Compound, Space group, Case, Theory, Remark, Result, measured
GaAl2P2As, Imm2, -, PBEsol, -, minimum optical phonon frequency ω_min at the Γ point (imaginary modes negative) 97.84 1/cm; direction-averaged optical dielectric constant 9.596; orientationally averaged refractive index in the long-wavelength limit 3.098, -
Sm2FeAl6P4, R-3m, -, PBE, -, cell volume per atom 18.7 Å3/atom, -
CsKTeCl6, F-43m, "under uniaxial strain of +2% in the [110] direction, other dimensions fixed", PBE, doubtful, hole effective mass mh* harmonically averaged over directions 2.520 m0, -
Sc3Ga2N5, C2/m, (100) plane strained biaxially by -0.75%, PBEsol, -, CBM effective mass 0.37 m0, -
Ti3TaSi8, C222, -, SCAN, -, density of electronic states g(E) within roughly 0.4 eV on either side of the Fermi level 0.260 states/eV per atom, -
GaAl2As3, Imm2, "(001) in-plane biaxial strain of +3%, no out-of-plane cell relaxation", HSE06@PBE, -, calculated bandgap energy 1.56 eV, -
Sc2InGaN4, Cmmm, -, WC, -, cell volume per atom 11.2 Å3/atom, -
In4AlP4As, Imm2, -, MACE-MPA-0 (machine-learned potential), -, minimum optical phonon frequency ω_min at the Γ point (imaginary modes negative) 54.05 1/cm, -
RuPt5GeSi5, Pm, -, PET-OMat-S (machine-learned potential), -, arithmetic mean of the Voigt and Reuss shear moduli 49.20 GPa; aggregate Young's modulus Y (VRH) 135.1 GPa, -
Mg3ZnO4, P4/mmm, -, WC, -, calculated bandgap energy 2.57 eV, -
ScTi6Ta, P-6m2, -, PBEsol, -, cell volume per atom 17.5 Å3/atom, -
alpha-quartz SiO2, -, (0001) plane strained biaxially by -2.4%, Tersoff (force field), -, cell volume per atom 13.4 Å3/atom, "unstrained SiO2 (P3221): volume 12.56 Å³/atom (298 K, diffraction)"